orthorhombic Co2 Cu2 Ni1 in Imm2, No. 44 by MACE-MPA-0 (machine-learned potential) => energy of formation 0.12 eV/atom
gallium monosulfide (GaS), atomically thin sheet, constrained to the GaSe lattice by PW91 => mean electron mass 0.19 m_e
zinc blende germanium carbide in F$\bar{4}$3m, No. 216 by PBE+D3(BJ) => energy of formation 0.35 eV/atom
TaWSe2Te2 in P3m1, -1.5% biaxial strain in the (0001) plane by PBE+D3(BJ) => strain normal to the (0001) plane 0.792 %
CoNiGeSi in Pmc21, -1.5% uniaxial strain along [100] by PET-MAD-S 1.6 (machine-learned potential) => volume 12.3 Å³/atom
tetragonal Cs2 Ga1 I6 Li1 in P4/mmm, No. 123 by SevenNet-l3i5 (machine-learned potential) => shear modulus (Hill average) 5.88 GPa, Young's modulus (Hill average) 15.46 GPa, elastic constant C11 24.54 GPa, elastic constant C12 9.84 GPa, elastic constant C13 9.15 GPa, elastic constant C33 19.92 GPa
rhombohedral K2 Nb1 O6 Ta1 in R3m, No. 160, under biaxial strain of -0.75% in the (0001) plane by DFT-PBE => calculated band gap 2.01 eV; vs experiment: unstrained KTa0.5Nb0.5O3 (alloy): band gap 3.6 eV
cubic Cs2 Cu1 F6 in Fm$\bar{3}$m, No. 225, -4.5% biaxial (001) strain at constant perpendicular cell length by PET-OMat-S (machine-learned potential) => energy relative to the unstrained cell 9.140 meV/atom, mean in-plane stress, positive in tension -1.835 GPa
hexagonal Co3 Ge2 Si1 Zr3 in P$\bar{6}$, No. 174 by SevenNet-l3i5 (machine-learned potential) (remark: without LO-TO splitting) => top optical phonon 363 cm-1
4H-carborundum, under biaxial strain of -3.6% in the (0001) plane by HSE06@PBE => calculated smallest direct gap 4.233 eV; vs experiment: unstrained SiC (3C, F-43m): smallest direct gap 6.0 eV (298 K)
rhombohedral Cu2 Mg1 O6 Si2 in R$\bar{3}$, No. 148 by DFT-PBE => energy of formation -1.78 eV/atom
cubic K1 P4 Sc3 V1 in P$\bar{4}$3m, No. 215, under biaxial strain of -2.4% in the (001) plane by DFT-PBEsol => volume 26.0 Å³/atom
B1 lead(II) selenide by DFT-PBE => volume 29.9 Å³/atom; vs experiment: volume 28.45 Å³/atom (120 K, diffraction)
rhombohedral O3 Se1 Sn2 in R$\bar{3}$m, No. 166 by DFT (r2SCAN) => shear modulus (Hill average) 47.60 GPa, Young's modulus (Hill average) 120.1 GPa, elastic constant C11 142.0 GPa, elastic constant C12 46.70 GPa, elastic constant C13 52.43 GPa
Co4HfZrSi4 in C2/m, +1% uniaxial strain along [100] by DFT-PBEsol => lattice constant a 10.34 Å, lattice constant b 3.687 Å, lattice constant c 7.385 Å, density 7.823 g/cm³, mean distance to the nearest neighbour 2.343 Å, shortest distance from Co to its first shell of neighbours 2.213 Å
Ge5 S4 Se4 Sn3, atomically thin sheet, biaxial strain ε$_{∥}$ = +1% by DFT-PBEsol (remark: doubtful) => electron affinity 4.00 eV